First-principles data

Calculations on rhombohedral BiFeO3 (R3c, no. 161) (at 7.5 GPa) with DFT-PBEsol yield a volume of 11 Å³/atom. As measured, BiFeO3 (R3c) at ambient pressure has a volume of 12.48 Å³/atom (diffraction).
Calculations on A-type Lu2O3 (+1.5% biaxial strain in the (0001) plane) with PET-OMat-S (machine-learned potential) yield a volume of 13 Å³/atom. In experiments on unstrained Lu2O3 (I213), the volume is 14.02 Å³/atom (diffraction).
With rev-vdW-DF2, we obtain for AlGa2N3 (Imm2, no. 44) (+1% biaxial strain in the (001) plane) an energy relative to the unstrained cell of 1.671 meV/atom and a mean in-plane stress, positive in tension of 2.516 GPa.
Calculations on ScSbSe2Te (R3m, no. 160) (+0.75% uniaxial strain along [1-100]) with r²SCAN+rVV10 yield a mean electron mass of 0.66 m_e.